SbSc$_2$Te (space group R$\bar{3}$m) by LDA (remark: without LO-TO splitting) -> highest zone-center phonon frequency 231 cm⁻¹
HfNbPtSe6 (space group P3m1) by PBEsol (remark: doubtful: it includes the strain energy of another functional's geometry) -> formation energy -0.82 eV per atom
GaHfSe (space group P4/nmm) by SCAN -> volume 18.4 Å³ per atom
Cs$_2$Se$_4$TlV (space group I$\bar{4}$2m) by HSE06 (remark: without LO-TO splitting) -> highest zone-center phonon frequency 387 cm⁻¹
CuAu-ordered GaAlN2 (space group P-4m2), +1.12% shear strain between [100] and [001] by DD-r²SCANH -> calculated band gap 4.77 eV
IrSnTe$_4$ (space group C2/m), uniaxial [001] strain of +4.5%, laterally clamped by LDA -> calculated band gap 0.00 eV
Ga2AlAsBi2 (space group P3m1) by TM -> volume 28.5 Å³ per atom
CuLaNiSi$_2$ (space group I$\bar{4}$m2), using the ZrNiCuSi$_2$ cell parameters by PBEsol -> resistivity from phonons at 300 K (in the basal plane) 24.42 μΩ cm, resistivity from phonons at 300 K (along c) 16.11 μΩ cm, electron-phonon coupling constant λ 0.410, electrons' mean free path at 300 K 6.363 nm
BiO2 (space group C2/c), +1% uniaxial strain along [001] by HISS -> volume 14.1 Å³ per atom [measured: unstrained BiO2 (C2/c): volume = 13.98 Å³/atom (diffraction)]
Mg$_5$Se$_3$Te$_2$ (space group R3m) by r2SCAN -> volume 29.1 Å³ per atom
O$_2$PbV (space group R$\bar{3}$m), ε_[11$\bar{2}$0] = -2%, uniaxial by SevenNet-l3i5 (machine-learned potential) -> lowest optical phonon at the zone centre (negative if imaginary) 47.71 cm⁻¹
PbP (space group P-3m1) by OFR2 (remark: doubtful) -> density of states within about 0.2 eV of the Fermi level 0.547 states/eV per atom
BaI$_6$KRbSr (space group R3) by HSE06 -> calculated band gap 5.05 eV
Ag3Te2 (space group P-3m1) by PBEsol -> volume 23.4 Å³ per atom
As$_4$BaMg$_2$Sr$_3$ (space group Cm) by PBEsol (remark: without LO-TO splitting) -> highest zone-center phonon frequency 275 cm⁻¹
Cd$_3$Se$_2$Te$_4$Zn$_3$ (space group Cm) by PBEsol -> formation energy -0.43 eV per atom